Task: estimate the PBEsol result for Se_S× (site 2 of 2) in a sheet of Sb₂SSeTe (20 atoms per supercell, pure elements as reference).
Answer: energy of formation 0.09 eV

Q: What does LDA give for the NpPd₂Si₂ (1 0 0) surface (I4/mmm, No. 139) (t_film = 4.0 Å) (remark: not the ground state)?
A: The electron work function is 4.42 eV.

Q: What does TM give for a (010) surface slab of YPtAg (thickness t ≈ 14 Å (ordered-cell indices), Lu substitution at the outermost Y sites)?
A: The electron work function is 2.97 eV.

Task: estimate the HSE06 result for KLiTe (P4/nmm, No. 129).
Answer: atomic volume 30.0 Å^3/atom
In experiments on it, the volume is 30.12 Å³/atom (diffraction).

Q: What does MS-PBEl give for C_P in NiAs-type AlP (P6₃/mmc, No. 194) (1 of 18 replaced)?
A: The near-Fermi-level density of states (DOS, window half-width ≈ 0.4 eV) is 0.229 states/eV per atom.

Q: What does r²SCAN+D4+SOC give for As_Si in Zn₂SiO₄ phase II (1 of 6 replaced)?
A: The substitutional energy is 6.73 eV.

Task: estimate the PBEsol result for the InAl₈ (1 0 0) surface (I4/mmm, No. 139) (t_film = 8.8 Å).
Answer: calculated band gap 0.00 eV

Task: estimate the PBEsol result for I_Se (next to 1 Nb and 2 Zr) in a sheet of Zr₂NbSe₆ (1 of 18 replaced).
Answer: near-Fermi-level density of states (DOS, window half-width ≈ 0.4 eV) 0.469 states/eV per atom

Q: What does r²SCAN+D3(BJ) give for a neutral As vacancy (site 2 of 2) in InGaAs2 (Pmc21) (32-atom cell, from the pure elements)?
A: The energy of formation is 2.93 eV.

Task: estimate the PBEsol result for V_Sn× in Sc₅Ga₂Sn (Fmmm, No. 69) (32 atoms per supercell, pure elements as reference).
Answer: energy of formation 3.76 eV

Q: What does PBEsol give for Sn3Se4 (C2/m)?
A: The Debye temperature from elastic wave velocities is 170.7 K.

Q: What does HSE12 give for Hf_Ti× (site 1 of 3) in Ti₃Hf₂C₂N₃ (Imm2, No. 44) (50 atoms/cell)?
A: The near-Fermi-level density of states (DOS, window half-width ≈ 0.4 eV) is 0.252 states/eV per atom.

Q: What does v2-sregTM give for the BaSr₂In₃ (1 1 0) surface (P4/mmm, No. 123) (t_film = 8.6 Å)?
A: The calculated band gap is 0.00 eV.

Q: What does r2SCAN give for the RuCu₂Al₆ (10-11) surface (P-3m1, No. 164) (t_film = 9.9 Å)?
A: The near-Fermi-level density of states (DOS, window half-width ≈ 0.2 eV) is 0.467 states/eV per atom.

Task: estimate the PBEsol result for the PbSbO₂I (1 0 0) surface (Cmcm, No. 63) (t_film = 5.7 Å).
Answer: calculated direct band gap 1.527 eV
As measured, bulk PbSbO2I (alloy, I4/mmm) has a band gap of 2.48 eV (UV/Vis diffuse reflectance).

Q: What does PBEsol give for the Ti₆ZnAs₂ (10-10) surface (P-62m, No. 189) (t_film = 5.9 Å)?
A: The near-Fermi-level density of states (DOS, window half-width ≈ 0.2 eV) is 1.950 states/eV per atom.

Task: estimate the r²SCAN+rVV10 result for the (11-20) surface of CsMnInCl6 (P312) (6.5 Å film) (remark: doubtful: it includes the strain energy of another functional's geometry).
Answer: E_surf 0.21 J m⁻²

Q: What does PBEsol give for Br_O (next to 1 Ge and 2 Si) in ordered Ge₀.₅Si₀.₅O₂ (Cmmm, No. 65) (1 of 16 replaced) (remark: doubtful: the moment doesn't fit the electron count, so bands are partly filled on this k-mesh)?
A: The total spin moment m_s of the cell is 0.569 μ_B and the maximum spin magnetic moment on a single atom is 0.151 μ_B.

Task: estimate the r²SCAN+rVV10 result for Sr₃Ni₃Ga₄ (R3m, No. 160) (remark: doubtful: it includes the strain energy of another functional's geometry).
Answer: formation enthalpy -0.46 eV atom⁻¹

Task: estimate the LDA result for the Mg₂GeO₄ (1 1 0) surface (Pbam, No. 55) (t_film = 8.9 Å).
Answer: IP 5.31 eV

Q: What does HSEsol give for the (010) surface of Ca6AgGa5 (Cmmm) (15.3 Å film)?
A: The electron work function is 3.23 eV.

Task: estimate the r2SCAN result for RbLi₂F₃ (Immm, No. 71).
Answer: harmonic mean of the directional hole effective masses 2.307 m_e

Task: estimate the SevenNet-0 (machine-learned potential) result for Ir₅CuAl₄ (P4/mmm, No. 123).
Answer: frequency of the lowest Γ-point optical mode (negative values denote imaginary frequencies) 46.20 1/cm

Q: What does LDA give for a freestanding sheet of HfPtSe₂Te₂ (Cm, No. 8) (N = 3 layers)?
A: The near-Fermi-level density of states (DOS, window half-width ≈ 0.2 eV) is 0.213 states/eV per atom.